Simulation summary

Crystal; Symmetry; Case; Method; Remark; Result; observed
GeSe2 (germanium diselenide); P41212; -; PBEsol+D3(BJ); -; theoretical band gap 1.1 eV; GeSe2 (amorphous): optical gap 2.2 eV (optical absorption)
Sn3CuNi2; R-3c; on the lattice of Sn3CuAg2; SevenNet-l3i5 (machine-learned potential); -; "elastic constant C44 18.80 GPa; Poisson's ratio (Hill average) 0.217; longitudinal speed of sound in a polycrystal 2.704 km/s; transverse speed of sound in a polycrystal 1.626 km/s; elastic Debye temperature 189.9 K"; -
Ag3VSe4; Imm2; -; hybrid DFT (HSE06); -; largest spin moment on one atom 1.013 μB; -
V2Sn3S6Se4; P3m1; +3% uniaxial deformation along [11-20], cell otherwise fixed; PBEsol+DMFT; -; "largest lasting moment of a d shell in the paramagnet 1.088 μB; largest instantaneous moment of a d shell 1.983 μB; mass enhancement of the quasiparticles 2.168"; -
MnGa2S2Se2; P1; -; LC-ωPBE; -; lowest optical phonon at the zone centre (negative if imaginary) 90.12 cm⁻¹; -
Cr5Co; Cmmm; -; DFT (r2SCAN); doubtful; net moment 0.5 μB/atom; -
Ti6InGaN2; P4/mmm; -; DFT-PBEsol; -; energy of formation -1.1 eV/atom; -
CaLiBi; P4/nmm; -; DFT (LDA); -; mean electron mass 0.52 m_e; -
InAlTe3; Pm-3m; -; DFT (LDA); doubtful; density of states within about 0.2 eV of the Fermi level 0.570 states/eV per atom; -
Ta2Mn3Al; Cmmm; -; DFT (r2SCAN); doubtful: the run may have ended in a false, metastable or unconverged electronic or spin state; energy of formation -0.1 eV/atom; -
MnNbZn6; P4/mmm; -; SevenNet-l3i5 (machine-learned potential); -; bulk modulus 105 GPa; -
LaIrSiP; P4/nmm; -; PET-OMat-S (machine-learned potential); -; "elastic constant C44 44.67 GPa; Poisson's ratio (Hill average) 0.248; longitudinal speed of sound in a polycrystal 4.871 km/s; transverse speed of sound in a polycrystal 2.821 km/s; elastic Debye temperature 343.1 K"; -
A-type terbium(III) oxide; -; -; DFT-PBEsol; -; volume 13 Å³/atom; Tb2O3 (C2/m): volume 14.19 Å³/atom (diffraction)
MgPbZn2Te4; Amm2; -; hybrid DFT (HSE06); -; "theoretical smallest direct gap 1.967 eV; hole mass (harmonic mean over directions) 0.479 m_e"; -
Zr3Al4; Immm; -; PET-OMat-S (machine-learned potential); -; bulk modulus 104 GPa; -
Mg2CdHgTe4; I-4; +1.5% isotropic strain within the (001) plane; DFT-PBEsol; -; volume 34 Å³/atom; -
MoNi5Si6; P4mm; -; mBEEF; -; density of states within about 0.4 eV of the Fermi level 0.336 states/eV per atom; -
Na2SiSe3; Cmc21; -; DFT-PBEsol; -; energy of formation -0.8 eV/atom; -
HgCr2O4 (mercury chromite); I41/amd; -2% isotropic strain within the (100) plane; HISS; -; "theoretical smallest direct gap 3.928 eV; largest spin moment on one atom 2.485 μB"; HgCr2O4 (Fd-3m): ordered moment 1.74 μB (for Cr, assuming a single magnetic phase, at a low temperature, by neutron diffraction, on a polycrystal)
Mo4CrSi3; I4/mcm; -; DFT-PBEsol; -; volume 14 Å³/atom; -
CrAg3Te4; P-43m; -; hybrid DFT (HSE06); -; largest spin moment on one atom 3.098 μB; -
In3GaTeSe2S; P2/m; +1.5% shear deformation between [100] and [010]; HSE06+D3; -; "mean distance to the nearest neighbour 2.566 Å; shortest distance from S to its first shell of neighbours 2.421 Å; longest distance from S to its first shell of neighbours 2.578 Å"; -
W6CoPtNi4; Amm2; -; PBEsol+DMFT; -; "largest lasting moment of a d shell in the paramagnet 0.229 μB; largest instantaneous moment of a d shell 1.478 μB; mass enhancement of the quasiparticles 1.212"; -
Y2FeNiGe4; Amm2; -; DFT-PBEsol; -; elastic Debye temperature 296.2 K; -